First-principles data

- ZnSbP in R3m: LDA formation energy 0.21 eV/atom
- Nb6InSn in Pm-3, No. 200, superlattice with 1/1 periodicity: TM (remark: doubtful: it includes the strain energy of another functional's geometry) formation energy -0.18 eV/atom
- MgPt2In in P4/mmm, No. 123: MACE-MPA-0 (machine-learned potential) formation energy -0.68 eV/atom
- LiSePS in Pm, No. 6: LDA formation energy -0.67 eV/atom
- Sc4Ru2LiCu in P4/nmm, No. 129, superlattice with 2/2 periodicity: r2SCAN+SOC (remark: doubtful: it includes the strain energy of another functional's geometry) formation energy -0.43 eV/atom
- CaMgNbN3 in C2, No. 5: HSE06 formation energy -1.15 eV/atom
- ZrTiSi in P4/nmm, No. 129, superlattice with 1/1 periodicity: AM05 (remark: doubtful: it includes the strain energy of another functional's geometry) formation energy -0.50 eV/atom
- Hf2Zr2C2SeS in P3m1, 2 + 2 superlattice: HSE06 formation energy -1.44 eV/atom
- TiCo2Si in Fm-3m, No. 225: PET-OMat-S (machine-learned potential) formation energy -0.68 eV/atom [experiment: formation enthalpy = -245.6 kJ/mol (powder, 298 K, high-temperature direct synthesis calorimetry)]
- 2H-TaS2: LDA (remark: doubtful: it includes the strain energy of another functional's geometry) formation energy -1.21 eV/atom [experiment: formation enthalpy = -354 kJ/mol (powder, Kubaschewski's thermochemical tables)]
- W2CoNi in I4/mmm, No. 139: LDA formation energy 0.00 eV/atom
- Mo6AlPt in Pm-3, 1 + 1 superlattice: HSE06 (remark: doubtful: it includes the strain energy of another functional's geometry) formation energy -0.18 eV/atom
- LuScSe4 in P4/nmm, 2 + 2 superlattice: PBEsol formation energy -1.42 eV/atom
- SnSiO4 in Cmmm, No. 65: PBEsol formation energy -2.17 eV/atom
- Ti3Au in P4/mmm: WC (remark: doubtful: it includes the strain energy of another functional's geometry) formation energy -0.26 eV/atom
- HfTiFe4Al2 in P4/nmm, 2 + 2 superlattice: PBEsol formation energy -0.46 eV/atom